According to PBE, the beryllium cadmium zinc selenide BeCd₂ZnSe₄ [Pm, #6] has a hole effective mass m_h* harmonically averaged over directions of 0.275 m0. At the LDA level, Hf₄CN₃ [C2/m, #12] (started as C2/m (form 2)) shows an average DOS within approximately ±0.4 eV of the Fermi level of 0.249 states/eV per atom. At the LDA level, Al₃PAs₂ [Imm2, #44] shows a static ε_r of 11.1. At the SevenNet-0 (machine-learned potential) level, ScAgF4 [R-3m] shows a G_Hill of 13.01 GPa, an aggregate Young's modulus Y (VRH) of 36.85 GPa, an elastic stiffness constant C11 of 100.9 GPa, an elastic stiffness constant C12 of 81.28 GPa, an elastic stiffness constant C13 of 52.35 GPa and an elastic stiffness constant C33 of 95.04 GPa. At the PBE level, ordered Hf₀.₅Ti₀.₅O₂ [Pnc2, #30] shows a maximum distance from O to its first-shell neighbors of 2.247 Å. At the MACE-MPA-0 (machine-learned potential) level, intermetallic TiCoAl₂ [Fm3̄m, #225] (remark: doubtful: the cell is unstable against strain in DFT) shows a G_Hill of 33.89 GPa, an aggregate Young's modulus Y (VRH) of 94.29 GPa, an elastic stiffness constant C11 of 161.3 GPa, an elastic stiffness constant C12 of 135.9 GPa, an elastic stiffness constant C44 of 63.81 GPa and a Hill-averaged Poisson ratio of 0.391. According to PBE, the titanium aluminum arsenide TiAlAs₂ [P4̄m2, #115] has an ω_p ∥ c of 1.868 eV, a ρ × λ (directional average) of 26.34 10⁻¹⁶ Ω m², a basal-plane ρλ of 23.32 10⁻¹⁶ Ω m² and a ρλ figure of merit for c-axis transport of 35.53 10⁻¹⁶ Ω m². According to mBJ, Li2PBiO6 [R3] has a computed smallest direct gap of 2.602 eV. At the PBE+D3(BJ) level, WTaS₂Se₂ [P3m1, #156] (-3% biaxial strain in the (0001) plane) shows a lattice constant a of 3.190 Å, a cell length c of 12.45 Å, a calculated density of 8.885 g cm⁻³, an average nearest-neighbour interatomic distance of 2.461 Å, a shortest bond length from S to its first coordination sphere of 2.406 Å and a maximum distance from S to its first-shell neighbors of 2.433 Å. At the MACE-MPA-0 (machine-learned potential) level, wurtzite AlP [P63mc] shows a G_Hill of 43.05 GPa, an aggregate Young's modulus Y (VRH) of 111.7 GPa, an elastic stiffness constant C11 of 152.6 GPa, an elastic stiffness constant C12 of 69.26 GPa, an elastic stiffness constant C13 of 50.73 GPa and an elastic stiffness constant C33 of 180.6 GPa. At the PBE level, BaB6 [Pm-3m] shows an E_form of -0.41 eV atom⁻¹. Experiment gives it a formation enthalpy of -79.6 kcal/mol (298 K). According to PET-OMat-S (machine-learned potential), ordered Hf₀.₅Zr₀.₅NbSi₂ [Pmmm, #47] (at 3 GPa) has an average volume per atom of 16.6 Å³ per atom. At the RPBE level, 15R-SiC shows an E_form of -0.27 eV atom⁻¹. As measured, it has a formation enthalpy of -65.6 kJ/mol (15R, 298 K). According to LDA, intermetallic AgInCuSn [Pm, #6] (+1.2% biaxial strain in the (001) plane) has an average volume per atom of 19.0 Å³ per atom. According to PBE, a sheet of ordered W₀.₅Mo₀.₅S₂ (+1.5% biaxial strain in its plane) has an E(ε) − E(0) of 6.417 meV per atom and a mean in-plane stress (σ_xx + σ_yy)/2 (negative in compression) of 2.402 N/m. According to r2SCAN, Zr₃Si₃P₈ [P6̄, #174] (at 20 GPa) has an average volume per atom of 15.0 Å³ per atom. According to revPBE+D3(BJ), SnCdO2 [Cm] (Cm order with 33% unlike pairs) (remark: doubtful: it includes the strain energy of another functional's geometry) has an E_form of -1.04 eV atom⁻¹. According to LDA, a sheet of WMoTe4 (remark: doubtful: it includes the strain energy of another functional's geometry) has an E_form of -0.08 eV atom⁻¹. At the PBE+SOC level, intermetallic Cu₃Al [P3̄m1, #164] (at 2 GPa) shows an average DOS within approximately ±0.2 eV of the Fermi level of 0.263 states/eV per atom and a mean magnitude of the group velocity on the Fermi surface of 8.192 10⁵ m/s. At the rev-vdW-DF2 level, ordered Sn₀.₂₅Ge₀.₇₅Se [Cm, #8] (+2.25% shear strain between [001] and [010]) shows a computed smallest direct gap of 0.195 eV. According to r2SCAN, a sheet of tantalum telluride TaTe₂ has an average DOS within approximately ±0.2 eV of the Fermi level of 0.698 states/eV per atom. At the PBEsol level, intermetallic NdFeNi₄ [P6̄m2, #187] (-3.6% uniaxial strain along [0001], other dimensions held) shows an average nearest-neighbour interatomic distance of 2.427 Å, a shortest bond length from Fe to its first coordination sphere of 2.348 Å and a maximum distance from Fe to its first-shell neighbors of 2.348 Å. At the PET-MAD-S 1.6 (machine-learned potential) level, intermetallic KCo₂In₉ [P6/mmm, #191] shows an average volume per atom of 23.4 Å³ per atom. Experiment gives KCo2In9 (P6/mmm) a volume of 23.63 Å³/atom (293 K, diffraction). At the PET-OMat-S+D3(BJ) (machine-learned potential) level, the lithium aluminum telluride LiAlTe₂ [I4̄2d, #122] (remark: without LO-TO splitting) shows a highest Γ-point phonon frequency of 357 cm-1.